Simulation summary

When LiBH4·H2O (#14) is calculated with r2SCAN+rVV10, the average Bader volume per Li atom is 3.3 Å^3, the average Bader volume per H atom is 8.2 Å^3, the average Bader volume per B atom is 3.8 Å^3 and the average Bader volume per O atom is 18.8 Å^3.

We ran r2SCAN+U on Rb2Ce2Fe4O9 (#65) (remark: One structure of this formula that might lie lower, Rb2Ce2Fe4O9 (from the Materials Project, a second form in space group Cmmm, with 17 atoms in its primitive cell), went uncalculated, so the energy above the hull may be too low) and found that its E_hull is 58 meV/atom.

We ran r2SCAN+rVV10 shifted to the HSE06 gap on TlCdVO4 (#11) and found that its n (E ∥ b, λ = 589 nm) is 2.09, its refractive index at 589 nm in a direction 7° from the a axis is 2.17 and its n(589 nm) nearly ⊥ ab is 2.19.

We ran r2SCAN+U on SrV2O(PO4)2 (Pnma) and found that its NN P–O separation is 1.51 angstrom, its NN V–O separation is 1.88 angstrom and its NN Sr–O separation is 2.44 angstrom.

When PtAgAu2 (#123) is calculated with r2SCAN, the V_zz(Ag) is -2.74 ×10²¹ V/m² and the electric field gradient asymmetry η at the silver nucleus is 0.00.

When CuNiAsS2 (#36) is calculated with r2SCAN, the 3d-projected electron count per Cu site in the occupied bands is 9.6, the Cu 3d-band center vs. E_F (occupied states) is -2.55 eV, the 3d-projected electron count per Ni site in the occupied bands is 8.7, the Ni 3d-band center vs. E_F (occupied states) is -2.89 eV, the 4s-projected electron count per As site in the occupied bands is 1.8 and the As 4s-band center vs. E_F (occupied states) is -11.39 eV.

We ran r2SCAN on Zr2NiPt9 (#123) and found that its Bader partial charge averaged over Zr sites is 1.95 e, its Bader partial charge averaged over Ni sites is 0.61 e and its Bader partial charge averaged over Pt sites is -0.50 e.

When SrCa2Pd9 (#166) is calculated with r2SCAN, the B_0 is 113 GPa.